Computed values

## orthorhombic V2MoGe6 (C222, No. 21), neutral vacant vanadium site, 36-atom supercell
HSE results
density of states within about 0.4 eV of the Fermi energy: 0.313 states/eV per atom

## hexagonal gallium(III) sulfide, selenium-on-gallium substitution (site 1 of 2), on 1 of 12 sublattice sites
r2SCAN+rVV10 results
substitution energy: 3.67 eV

## tetragonal copper indium telluride (I-42d, No. 122), titanium-on-indium substitution, on 1 of 10 sublattice sites
HSE results
theoretical widest DOS gap near the Fermi level E_F: 1.250 eV
theoretical HOMO-LUMO gap: 1.250 eV
net spin magnetization integrated over the cell: 1 μ_B
maximum local spin moment: 0.973 μ_B
experimental value: undoped CuInTe2 (I-42d): band gap 1.06 eV

## tetragonal Rh5Pt4(001) surface (I4/mmm, No. 139), 3.8 Å thin film
PET-OMat-S (machine-learned potential) results
γ_surf: 2.15 J/m^2

## D019 WCo3 (P63/mmc), Ag substituting for W, 1 in 6
r²SCAN results
cell parameter a: 5.078 Å
c-axis length: 4.136 Å
mean distance between the dopant and its 12 nearest neighbours: 2.569 Å
per-atom volume change ΔV/V_0: 1.586 %

## rhombohedral SnGe4Se4Te (R3m, No. 160)
HSE results
theoretical band-gap energy: 0.42 eV

## HCoO2 (R-3m), neutral Co vacancy, 64-atom cell
GGA-PBEsol results
remark: doubtful: the moment doesn't fit the electron count, so bands are partly filled on this k-mesh
theoretical widest DOS gap near the Fermi level E_F: 0.643 eV
theoretical HOMO-LUMO gap: 0.000 eV

## tetragonal NbIr4Al5 (P4/mmm, No. 123), cadmium-on-aluminum substitution (site 3 of 3), on 1 of 20 sublattice sites
GGA-PBEsol results
density of states within about 0.4 eV of the Fermi energy: 0.258 states/eV per atom

## trigonal Hf2Sn2S5Se3 (P3m1, No. 156), neutral native hafnium interstitial, supercell size: 48 atoms, reference: pure elements
r2SCAN+D3(BJ) results
remark: doubtful
formation energy: -1.15 eV

## Sc5SbSe5, (100) film, about 12 Å thick (on the ordered crystal's own axes), with In for the outermost Sc
GGA-PBEsol results
mean distance to the closest neighbouring atom: 2.661 Å
geometric thickness (center to center of the outermost atoms): 10.79 Å
substituent–host NN distance in the slab: 2.776 Å

## cubic MgLaCuZn(110) surface (F-43m, No. 216), 12.2 Å thin film
HISS results
density of states within about 0.2 eV of the Fermi energy: 0.441 states/eV per atom

## hexagonal In2PAs (P-6m2, No. 187)
MS-B86bl results
density of states within about 0.2 eV of the Fermi energy: 0.343 states/eV per atom
mean carrier speed at the Fermi energy: 7.263 10⁵ m/s

## BaLaCuO4 (I4mm), Zn substituting for Cu, 1 in 5
HSE results
remark: doubtful: it includes the strain energy of another functional's geometry
substitution energy: -1.93 eV

## hexagonal VNi2Ga (P63/mmc, No. 194), neutral vacant gallium site, 32-atom supercell
r²SCAN results
density of states within about 0.4 eV of the Fermi energy: 0.767 states/eV per atom

## SrPd2P4 (I4/mmm), (100) surface, 6.9 Å film
mBEEF results
density of states within about 0.2 eV of the Fermi energy: 0.146 states/eV per atom

## monoclinic NbAlF5 (C2/m, No. 12)
GGA-PBEsol results
remark: doubtful: it relaxed to a cell whose proportions differ from the given one's by over 8%
volume: 13.0 Å^3/atom